[HSE06, as a correction to r²SCAN] (100) zircon-type VScO4 surface in I41/amd: HSE06 electron affinity = 4.66 eV, IP (HSE06) = 8.82 eV
[r2SCAN meta-GGA] ScP in F-43m: volume = 26.0 A^3/atom; vs observed: ScP (Fm-3m): volume 18.74 Å³/atom (diffraction)